First-principles data

Compound & Space group & Case & Theory & Remark & Result & lab value \\
\hline
Rb5Sr2Bi3 & I4/mmm & - & PET-OMat-S (machine-learned potential) & - & average volume per atom 49.4 Å³/atom & - \\
Cd4 S2 Se1 Te1 & R3m & - & PET-OMAD-S (machine-learned potential) & without LO-TO splitting & highest phonon wavenumber at q = 0 (without LO–TO splitting) 287 1/cm & - \\
La2PtAu & Amm2 & - & PBEsol & - & longest Pt–X distance (X = first-shell neighbor) 3.235 Å & - \\
Mo4 S6 Se1 Te1 & - & atomically thin sheet, biaxial strain ε_∥ = -1.5% & GFN1-xTB (tight binding) & - & theoretical smallest direct gap 1.600 eV & - \\
3R-gallium monoselenide & - & - & vdW-DF-C09 & - & enthalpy of formation -0.59 eV/atom & GaSe (phase not stated): formation enthalpy = -161.2 kJ/mol \\
Al2 Bi1 La1 O6 & P-3m1 & - & PBEsol0 & - & theoretical band gap E_g 3.92 eV & - \\
cubic strontium zirconium trioxide & Pm-3m & - & SevenNet-l3i5 (machine-learned potential) & - & G_VRH 85.94 GPa; E_Hill 217.4 GPa; C11 316.8 GPa; C12 72.81 GPa; C44 67.78 GPa; VRH Poisson's ratio 0.265 & SrZrO3 (Pnma): Poisson's ratio = 0.25; SrZrO3 (perovskite, Pnma): Young's modulus = 170 GPa \\
Hf1 S8 Ti2 V1 & Pmmm & (100) biaxial strain, ε = +2% & PBE & - & magnetic moment 0.07 μ_B/atom & - \\
Mg1 O6 Sn5 & P4mm & pressure: 6 GPa & PBEsol+D3 & - & theoretical band gap E_g 0.00 eV & - \\
Pd2 Pt1 Ru1 Si4 & Pm & - & PBE & - & mass per unit volume 8.757 g/cm3; avg. NN distance r_NN 2.429 Å; cell parameter a 5.624 Å; unit cell dimension b 3.347 Å; c 6.259 Å; conventional unit cell angle β 90.16 deg & - \\
Al1 B7 N8 & Cm & - & PBE+D3(BJ) & doubtful & directionally averaged hole effective mass (harmonic mean) 1.065 mₑ & - \\
Mo1 Ni1 P2 & P6_3/mmc & +1.2% [0001] uniaxial strain & PBE & - & cell parameter a 3.337 Å; c 11.30 Å; mass per unit volume 6.598 g/cm3; avg. NN distance r_NN 2.352 Å; shortest bond length from P to its first coordination sphere 2.312 Å; longest P–X distance (X = first-shell neighbor) 2.472 Å & - \\
Ba1 Ca1 Nb1 O6 Ti1 & P4mm & - & PBE & - & theoretical band gap E_g 0.00 eV & - \\
ilmenite sodium metabismuthate & R-3 & pressure: 6 GPa & PBE & - & average volume per atom 13.8 Å³/atom & NaBiO3 (R-3) at ambient pressure: volume = 14.31 Å³/atom (diffraction) \\
Hf2 N5 Ti3 & Immm & (001) biaxial strain, ε = +0.8% & r2SCAN & - & longest Hf–X distance (X = first-shell neighbor) 2.250 Å; out-of-plane strain normal to (001) -0.515 % & - \\
Bi1 Ge2 Sb3 Te8 & Pm & under biaxial strain of -2.4% in the (001) plane, other dimensions fixed & r2SCAN+SOC & doubtful: the gap is so narrow that the bands may be crossed or inverted & theoretical smallest direct gap 0.087 eV & - \\